Calculated properties

Within MACE-MPA-0 (machine-learned potential), CaNi2P2 [I4/mmm, No. 139] (+2.4% strain applied along the [001] axis) is found to have an average volume per atom of 14.5 Å3/atom.
YScFe4 [F-43m, No. 216] was studied in GGA-PBEsol, where its magnetization M equals 0.89 μ_B/atom.
Within GW (G0W0 from PBEsol), rock-salt SrSe [Fm-3m] is found to have a theoretical E_gap of 3.53 eV. Experiment gives it a band gap of 3.81 eV (NaCl type, single crystal, 2 K, indirect, X conduction band to Γ valence band).
ordered ZnTe0.5Se0.5 [P-4m2, No. 115] (-0.5% (100) biaxial strain) was studied in RPBE, where its average volume per atom equals 28.3 Å3/atom.
Within r2SCAN+D4, Cu3Te2 [P4mm] is found to have a density of states within about 0.2 eV of the Fermi energy of 0.374 states/eV per atom.
Within GGA-PBEsol, ordered Ge0.25Si0.75C [P3m1, No. 156] is found to have a CBM effective mass of 0.35 m₀.
Within PBE+D3(BJ), Al4B4N4As3P [P-6m2, No. 187] (+4.5% biaxial strain parallel to (0001), zero out-of-plane strain) (remark: without LO-TO splitting) is found to have a highest Γ-point phonon frequency of 842 cm⁻¹.
Within r2SCAN+D3(BJ), In3SbTe6 [R3m, No. 160] (in the Bi3SbTe6 lattice) is found to have an avg. NN distance r_NN of 2.986 angstrom and an In-site bond length averaged over the 6 nearest neighbours of 3.054 angstrom.
MgMnF4 [Cmmm, No. 65] (+2% strain applied along the [010] axis) was studied in HSE, where its theoretical E_gap equals 5.12 eV.
In2GaAlP4 [R3m] (at 3 GPa) was studied in GW (G0W0 from PBE), where its theoretical E_gap equals 1.80 eV. Measurements on Al0.25Ga0.25In0.5P (alloy, F-43m) at ambient pressure find a band gap of 2.25 eV (disordered alloy, at direct-indirect crossover composition).
TaTiCN [P3m1, No. 156] was studied in optB88-vdW (remark: doubtful), where its average Fermi velocity equals 3.840 10⁵ m/s.
ScSi2NbO8 [I-4m2, No. 119] was studied in GGA-PBE, where its average volume per atom equals 10.7 Å3/atom.
CuAl3 [C2/m, No. 12] was studied in r²SCAN, where its transverse acoustic velocity v_T in polycrystalline form equals 3.341 km/s and its θ_D from the mean sound velocity equals 454.6 K.
Within GGA-PBE, ordered AlTe0.25Se0.375S0.375 [P3m1, No. 156] is found to have a theoretical lowest direct bandgap of 1.185 eV.
Within CHGNet 0.3.0 (machine-learned potential), thortveitite-type Mg2As2O7 [C2/m] (+0.8% uniaxial strain along [100]) is found to have a strain energy of 0.129 meV/atom and an applied uniaxial stress (σ > 0 for tension) of 0.477 GPa.
SrZnH4 [P4/mmm] was studied in GGA-PBE, where its ΔE_f equals 0.07 eV/atom.
Na6Sn2S7 [C2/c] (-1.5% biaxial strain in the (100) plane) was studied in GGA-PBE, where its average volume per atom equals 25.5 Å3/atom. Experimentally, unstrained Na6Sn2S7 (C2/c) has a volume of 24.72 Å³/atom (diffraction).
ZrO2 [Pca21, No. 29] (+3% (100) biaxial strain) was studied in GGA-PBE (remark: without LO-TO splitting), where its highest Γ-point phonon frequency equals 657 cm⁻¹. In the lab, unstrained ZrO2 (monoclinic, P21/c) shows a highest zone-centre phonon of 753 cm⁻¹ (powder, Raman spectroscopy).
Pb3C2Ge [Pm, No. 6] was studied in GGA-PBE, where its theoretical E_gap equals 0.00 eV.
Within PBE0, ordered Hf0.25Zr0.5Ti0.25O2 [P2, No. 3] (ordered, space group P2, 75% unlike pairs) is found to have a theoretical E_gap of 5.31 eV.
brookite TiO2 [Pbca] (-1.5% biaxial strain in the (100) plane) was studied in GFN1-xTB (tight binding), where its average volume per atom equals 9.5 Å3/atom. Experimentally, unstrained TiO2 (Pbca) has a volume of 10.72 Å³/atom (diffraction).
NiAl4 [C2/m, No. 12] (pressurized to 15 GPa) was studied in revPBE, where its density of states within about 0.2 eV of the Fermi energy equals 0.342 states/eV per atom.
Y2ScBN4 [I4/mmm, No. 139] was studied in SevenNet-l3i5 (machine-learned potential) (remark: without LO-TO splitting), where its highest Γ-point phonon frequency equals 672 cm⁻¹.
Within GGA-PBE, ordered Ge0.25Si0.75O2 [P2/m, No. 10] ([100] axis strained by -3.6%, remaining dimensions unchanged) is found to have an avg. NN distance r_NN of 1.797 angstrom, a minimum first-shell coordination distance d_min of Ge of 1.853 angstrom and a longest Ge–neighbour distance in the first coordination sphere of 1.913 angstrom.